DFT results

Calculations on the (110) surface of BiReO4 (Cmcm) with DFT (r2SCAN) yield a work function of 3.68 eV.
Calculations on LaZn2 (Imma) with DFT (r2SCAN) yield a resistivity at 300 K of a square wire 8 nm wide in r2SCAN of 93.4 μΩ cm.
Calculations on Ti4MoRe5(111) surface (P4/mmm) with DFT (r2SCAN) yield a work function of 4.52 eV.
Calculations on zinc blende Ge0.5Si0.5 with hybrid DFT (HSE06) yield a computed least direct gap of 2.62 eV.
With r2SCAN+rVV10, we obtain for LiCdCl3 (Pnma) a computed band gap of 3.75 eV.
Calculations on Zr4NbC5 (C2/m) (spin-orbit: if heavy) with DFT (r2SCAN) yield a resistivity at 300 K of a square wire 8 nm wide in r2SCAN, with any correction for spin-orbit coupling of 42.1 μΩ cm.
With hybrid DFT (HSE06), we obtain for TlCuHfSe3 (Cmcm) a magnetic moment of 0.00 μB/atom.
With Boltzmann equation in r2SCAN+U, we obtain for ScMoO4 (Pbcn) (remark: without scattering by spins) a ratio of the best direction's lattice thermal conductivity to the worst's at 300 K by the Boltzmann equation in r2SCAN+U of 1.14, a lattice thermal conductivity in its worst direction at 300 K by the Boltzmann equation in r2SCAN+U of 6.19 W/(m K) and a mean lattice thermal conductivity in r2SCAN+U at 300 K of 6.51 W/(m K).
With hybrid DFT (HSE06), we obtain for Al6C3N2 (R-3m) a computed least direct gap of 1.31 eV, a density of 3.05 g/cm³ and an energy above competing phases of 102 meV/atom. Experiment gives it a density of 3.076 g/cm³ (X-ray density, X-ray diffraction).
Calculations on the (11-20) surface of CdZnTeS (R3m) with r2SCAN+rVV10 yield an ionization potential of 5.66 eV.
Calculations on Mg2In2S5 (P-3m1) with r2SCAN+rVV10 yield a density of 3.64 g/cm³, an energy above competing phases of 41 meV/atom and a cohesive energy of 3.86 eV/atom.
With DFT (r2SCAN), we obtain for BaHgIn(011) surface (Imm2) a surface energy of 0.47 J/m2.
Calculations on BaSc2Bi2O (P4/mmm) with r2SCAN+rVV10 yield a shear modulus of 37 GPa and a Young's modulus of 91 GPa.
Calculations on ilmenite NaSbO3 (R-3) with r2SCANh, of the electrons alone, at long wavelengths yield a birefringence of 0.190 and a refractive index of 1.729. In the lab, NaSbO3 (R-3) shows a size of the birefringence of 0.21 (at 589 nm, optically negative, rotary compensator) and a refractive index of 1.75 (powder, commercial grade, about 95% pure).
Calculations on ordered Sc0.25Ga0.75N (Cm) with Meep, on r2SCAN with the gap of HSE06 yield an efficiency of a flat lens's zone at 532 nm of 51.8 %.
Calculations on NO3Cl (P212121) with hybrid DFT (HSE06) yield a computed least direct gap of 5.00 eV.